First-principles data

SiS2-type BeBr2 was studied in r2SCAN+D3, where its formation energy equals -1.12 eV/atom. As measured, BeBr2 (Ibam) has a formation enthalpy of -88.4 kcal/mol, or -1.28 eV/atom (298 K).
Within optB88-vdW, MnNi in P4/mmm, tetragonal is found to have a formation energy of -0.17 eV/atom.
Within PBEsol, layered LiVO2 is found to have a formation energy of -2.31 eV/atom.
Within BLYP, Ni2TiAl in Fm-3m, cubic is found to have a formation energy of -0.63 eV/atom.
Within rev-vdW-DF2, δ-YH2 is found to have a formation energy of -0.77 eV/atom. In the lab, it shows a formation enthalpy of -225 kJ/mol.
Within PBE, MgNi3C in Pm-3m is found to have a formation energy of -0.14 eV/atom.
dolomite CaMg(CO3)2 (r²SCAN-relaxed geometry) was studied in RPA, where its formation energy equals -2.35 eV/atom. In experiments on CaMg(CO3)2 (R-3), the formation enthalpy is -2324.5 kJ/mol, or -2.4092 eV/atom (dolomite, 298 K).
Within vdW-DF2, claudetite (As2O3) is found to have a formation energy of -1.29 eV/atom. In the lab, it shows a formation enthalpy of -313 kcal/mol for As4O6 (monoclinic, 298 K).